Computed values

[r²SCAN] monoclinic HfO2: atomic volume = 11.4 Å3/atom; vs observed: volume 11.53 Å³/atom (diffraction)
[LDA] 1T-HfS2 (P-3m1): atomic volume = 20.7 Å3/atom
[CHGNet 0.3.0 (machine-learned potential)] rhombohedral iron oxide (Fe2O3) (R-3c), +2% uniaxial strain along [11-20]: atomic volume = 10.7 Å3/atom; vs observed: unstrained Fe2O3 (R-3c): volume 10.06 Å³/atom (diffraction)
[PW91] monoclinic Ga6P2AsSb3 (Pm): atomic volume = 25.8 Å3/atom